Calculated properties

Cu<sub>2</sub>CdSiSe<sub>2</sub>S<sub>2</sub> [C2] / r2SCAN meta-GGA / mean atomic volume 20.7 Å^3/atom
TaPdTe<sub>5</sub> [Cmcm] / r2SCAN+rVV10 / mean atomic volume 28.1 Å^3/atom
Ti2NbAlB8 [P6/mmm] / r2SCAN meta-GGA / mean atomic volume 8.7 Å^3/atom
LaZrPt [P4/nmm] / r2SCAN meta-GGA / mean atomic volume 25.9 Å^3/atom
Er2InTe [R-3m] / r2SCAN meta-GGA / mean atomic volume 28.5 Å^3/atom
La4Ni3Rh [Pmm2] / MS2 / mean atomic volume 22.2 Å^3/atom
Al2Ge2O7 [C2/c] / r2SCAN+rVV10 / mean atomic volume 11.3 Å^3/atom; vs observed: volume = 11.39 Å³/atom (diffraction)
anduoite (ruthenium diarsenide) / r2SCAN meta-GGA / mean atomic volume 16.9 Å^3/atom; vs observed: volume = 16.61 Å³/atom (diffraction)
aluminum orthoarsenate [I-4] / r2SCAN meta-GGA / mean atomic volume 16.4 Å^3/atom; vs observed: AlAsO4 (P3121): volume = 13.66 Å³/atom (diffraction)
Y<sub>2</sub>Cu<sub>2</sub>Zn [Immm] / DFT (PBEsol) / mean atomic volume 18.9 Å^3/atom
SrPbO3 [Pnma] / r2SCAN+rVV10 / mean atomic volume 15.7 Å^3/atom; vs observed: volume = 14.54 Å³/atom (diffraction)
Rb3Bi2I6Cl3 [P-3m1] / r2SCAN+rVV10 / mean atomic volume 41.1 Å^3/atom
Tb<sub>3</sub>NS<sub>3</sub> [Pnma] / HSE06 hybrid DFT / mean atomic volume 21.2 Å^3/atom
Ir<sub>2</sub>In<sub>3</sub> [P-3m1] / r2SCAN meta-GGA / mean atomic volume 19.4 Å^3/atom
Ge4(CO3)Br6·H2O [P21/m] / r2SCAN+rVV10 / mean atomic volume 19.8 Å^3/atom
Sc4AgS2 [Cmcm] / r2SCAN meta-GGA / mean atomic volume 19.9 Å^3/atom
CrZr<sub>24</sub>W<sub>7</sub>N<sub>48</sub> [Cm] / r2SCAN meta-GGA / mean atomic volume 12.4 Å^3/atom
Sc<sub>3</sub>HfIr<sub>4</sub> [P4/mmm] / r2SCAN meta-GGA / mean atomic volume 16.9 Å^3/atom
Li16Fe8CrB7O32 [C2] / HSE06 hybrid DFT / mean atomic volume 9.6 Å^3/atom
NdGaSb<sub>2</sub> [I-42d] / r2SCANh / mean atomic volume 26.7 Å^3/atom
Cu2ZnSnTe3Se [P1] / r2SCAN+rVV10 / mean atomic volume 26.8 Å^3/atom
Ag5Ga [P-62m] / r2SCAN+rVV10 / mean atomic volume 16.7 Å^3/atom
Nb<sub>3</sub>VO<sub>8</sub> [Cmmm] / r2SCAN+U / mean atomic volume 11.5 Å^3/atom
K<sub>6</sub>MnTe<sub>4</sub> [P6<sub>3</sub>mc] / r2SCAN+rVV10 / mean atomic volume 38.8 Å^3/atom; vs observed: volume = 39.30 Å³/atom (diffraction)
ordered CdTe<sub>0.25</sub>Se<sub>0.75</sub> [I-42m] / r2SCAN+rVV10 / mean atomic volume 29.9 Å^3/atom
Al<sub>4</sub>As<sub>3</sub>N [P-43m] / r2SCAN meta-GGA / mean atomic volume 18.9 Å^3/atom
Ag<sub>3</sub>Tl<sub>3</sub>P<sub>2</sub> [R-3m] / r2SCAN+rVV10 / mean atomic volume 23.7 Å^3/atom
Ti<sub>8</sub>O<sub>13</sub> [R-3] / r2SCAN meta-GGA / mean atomic volume 11.4 Å^3/atom
CuPt-ordered InGaP2 [R3m] / r2SCAN meta-GGA / mean atomic volume 23.0 Å^3/atom
orthorhombic perovskite lanthanum yttriate / r2SCAN+rVV10 / mean atomic volume 15.1 Å^3/atom
Pd<sub>3</sub>Ge [I4/mcm] / r2SCAN meta-GGA / mean atomic volume 14.9 Å^3/atom
PbTe<sub>2</sub> [I4/mcm] / r2SCAN+rVV10 / mean atomic volume 33.2 Å^3/atom